{"formula": "Mo1 N1 O7 Se1", "sg": "P21, No. 4", "xc": "r2SCAN+rVV10", "calculated band gap [eV]": 2.10}
{"formula": "Pt1 Si4 Zr4", "sg": "C2/m, No. 12", "xc": "r2SCAN", "calculated band gap [eV]": 0.00}
{"formula": "Au2 O5 Pt1 Zr1", "sg": "Pmn21, No. 31", "xc": "r2SCAN+rVV10", "calculated band gap [eV]": 0.00}
{"formula": "C1 Cl3 Cs4 N1 O1", "sg": "I4mm, No. 107", "xc": "HSE06", "calculated band gap [eV]": 5.59}
{"formula": "Al3 Ga1 N4", "sg": "Pm, No. 6", "experiment": "Al0.75Ga0.25N (alloy, wurtzite, P63mc): band gap = 5.25 eV (film, 300 K, deep-UV photoluminescence)", "xc": "G0W0 with spin-orbit coupling", "calculated band gap [eV]": 5.56}
{"formula": "Al2 Bi3 K3", "sg": "Cmcm, No. 63", "case": "spin-unpolarized", "xc": "r2SCAN", "calculated band gap [eV]": 0.00}
{"formula": "Bi2 Mo1 O6", "sg": "Cmce, No. 64", "experiment": "Bi2 Mo1 O6 (Pca21): band gap = 2.7 eV (direct, approximate)", "xc": "G0W0 with spin-orbit coupling", "calculated band gap [eV]": 1.06}
{"formula": "Cu20Zn3Be7O40", "sg": "P3m1", "xc": "HSE06", "calculated band gap [eV]": 1.32}
{"formula": "lithium pertechnetate", "sg": "Cmcm, No. 63", "xc": "HSE06", "calculated band gap [eV]": 4.47}
{"formula": "Cs3 Pb2 Rb1 Sn2", "sg": "P23, No. 195", "xc": "HSE06", "calculated band gap [eV]": 1.17}
{"formula": "VMnH4", "sg": "I41/amd", "xc": "HSE06", "calculated band gap [eV]": 0.00}
{"formula": "B3 Cs1 F12 Mg1", "sg": "R-3, No. 148", "xc": "DD-RSH-CAM with spin-orbit coupling", "calculated band gap [eV]": 15.44}
{"formula": "Ca1 F2 N2 S2 Sr1 Zr2", "sg": "Pmm2, No. 25", "xc": "HSE06", "calculated band gap [eV]": 2.90}
{"formula": "Ba6 Cl1 F24 In4 N1 O1", "sg": "Pm, No. 6", "case": "start: r²SCAN", "xc": "GW (G0W0 from r2SCAN)", "calculated band gap [eV]": 3.97}
{"formula": "O6 Ti1 Zr2", "sg": "C2/c, No. 15", "xc": "r2SCAN", "calculated band gap [eV]": 3.52}
{"formula": "Ag1 B2 Fe2 Ni3 O10", "sg": "Pbam, No. 55", "xc": "HSE06", "calculated band gap [eV]": 1.94}
{"formula": "Fe2(S2)(SO4)2·22H2O", "sg": "P-1, No. 2", "xc": "HSE06", "calculated band gap [eV]": 1.77}
{"formula": "Hf1 Mn1 Sc2 Se6", "sg": "P31c, No. 159", "xc": "r2SCAN+rVV10", "calculated band gap [eV]": 1.00}
{"formula": "Li6 Mn2 N2 O1 S1", "sg": "Pc, No. 7", "xc": "HSE06", "calculated band gap [eV]": 1.98}
{"formula": "boron subphosphide", "sg": "Pmna, No. 53", "experiment": "B6P (R-3m): band gap = 3.3 eV (300 K, indirect)", "xc": "HSE06", "calculated band gap [eV]": 1.34}
{"formula": "Cr1 F8 V1", "sg": "P21, No. 4", "xc": "r2SCAN+U+rVV10", "calculated band gap [eV]": 1.44}
{"formula": "Ba1 S1 Se2", "sg": "Cmm2, No. 35", "xc": "G0W0 with spin-orbit coupling", "calculated band gap [eV]": 2.47}
{"formula": "Cr2 S1 Se2", "sg": "P21/m, No. 11", "xc": "r2SCAN+rVV10", "calculated band gap [eV]": 0.74}
{"formula": "Co4 Si3", "sg": "Cmcm, No. 63", "xc": "r2SCAN", "calculated band gap [eV]": 0.00}
{"formula": "S2 Sc1 Zr1", "sg": "R-3m, No. 166", "xc": "r2SCAN+rVV10", "calculated band gap [eV]": 0.00}
{"formula": "NbF3", "sg": "I4/m", "xc": "r2SCAN", "calculated band gap [eV]": 0.76}
{"formula": "Ag1 Bi1 Cs2", "sg": "Cmcm, No. 63", "xc": "HSE06", "calculated band gap [eV]": 1.46}
{"formula": "Ge1 In2 Po1", "sg": "I-42d, No. 122", "xc": "r2SCAN+rVV10", "calculated band gap [eV]": 0.00}
{"formula": "CuCrTiO4", "sg": "C2/m", "xc": "r2SCAN+U", "calculated band gap [eV]": 0.55}
{"formula": "Ba4 Co1 S5", "sg": "P4/nmm, No. 129", "xc": "r2SCAN", "calculated band gap [eV]": 0.00}
{"formula": "Cr2 Se5 Sn1", "sg": "Fddd, No. 70", "xc": "r2SCAN+rVV10", "calculated band gap [eV]": 0.14}
{"formula": "BeAl2O4", "sg": "Fd-3m", "experiment": "BeAl2O4 (Pnma): band gap = 9.0 eV (single crystal, 300 K, estimate from VUV reflection and luminescence excitation spectra)", "xc": "HSE06", "calculated band gap [eV]": 8.65}